With PET-OMAD-S (machine-learned potential), we obtain for Na2O (Pn-3m) a volume of 20.8 Å³ per atom. Measurements on Na2O (Fm-3m) find a volume of 14.25 Å³/atom (diffraction).
With GGA-PBEsol, we obtain for Nb2V3HfN6 (P3m1) a volume of 9.6 Å³ per atom.
With GGA-PBEsol, we obtain for ordered W0.2Mo0.8 (Fmmm) a volume of 15.4 Å³ per atom.
Calculations on Al2In2SbPAs2 (P1) (56% unlike-species pairs, P1 ordering) with r²SCAN yield a volume of 26.3 Å³ per atom.